Q: What does WC give for orthorhombic B4 Hf1 W3 (space group Pmm2, no. 25)?
A: The computed energy band gap is 0.00 eV.

Q: What does HSE06 give for monoclinic Au4 Bi4 Si1 Sn1 (space group Pm, no. 6) (+1.5% biaxial strain in (001), no Poisson relaxation)?
A: The computed energy band gap is 0.00 eV.

Q: What does LDA give for trigonal Br1 Cl3 Sb4 Se4 (space group P3m1, no. 156) (ε_[11̄00] = -3.6%, uniaxial)?
A: The computed energy band gap is 0.85 eV.

Task: estimate the r2SCAN+D3(BJ) result for AlTe (space group R3m) (at 4 GPa).
Answer: computed energy band gap 0.69 eV

Task: estimate the PBEsol result for LiZrRhPb (space group F-43m).
Answer: computed energy band gap 1.27 eV

Task: estimate the HISS+SOC result for monoclinic Ga1 K2 O4 Sc1 (space group P2/m, no. 10).
Answer: computed energy band gap 6.07 eV

Q: What does r2SCAN give for tetragonal magnesium selenide (space group P4₂/mnm, no. 136) (+1.6% (100) biaxial strain)?
A: The computed energy band gap is 3.21 eV.
Measurements on unstrained MgSe (zinc blende, F-43m) find a band gap of 4.05 eV (300 K).

Q: What does HSE06 give for wurtzite-derived magnesium germanium nitride?
A: The computed energy band gap is 4.17 eV.
Measurements on MgGeN2 (Pna21) find a band gap of 4.28 eV (film, optical transmittance).

Task: estimate the vdW-DF3-opt2 result for cubic In1 Li1 Pt1 Zr1 (space group F4̄3m, no. 216) (+2% biaxial strain in (001), no Poisson relaxation).
Answer: computed energy band gap 0.99 eV

Q: What does MS2 give for orthorhombic Cu1 La1 O3 (space group Ama2, no. 40)?
A: The computed energy band gap is 1.46 eV.

Task: estimate the HSE06 result for GaAl3BAs5 (space group R3m).
Answer: computed energy band gap 0.98 eV

Q: What does HSE06+D3(BJ) give for triclinic Au1 Br1 Se1 (space group P1̄, no. 2)?
A: The computed energy band gap is 1.00 eV.

Task: estimate the SCAN result for tetragonal Rh2 Si1 Zn1 (space group P4/mmm, no. 123).
Answer: computed energy band gap 0.00 eV

Q: What does HISS give for TiNbAl6 (space group C2/m)?
A: The computed energy band gap is 0.00 eV.

Q: What does HISS give for rhombohedral Ga1 In3 P4 (space group R3m, no. 160)?
A: The computed energy band gap is 1.67 eV.
Experimentally, In0.75Ga0.25P (P63mc) has a band gap of 1.6 eV (nanostructure, 10 K, photoluminescence assigned to band-to-band emission).

Task: estimate the HSE06 result for CuAg4In3 (space group P-6m2).
Answer: computed energy band gap 0.00 eV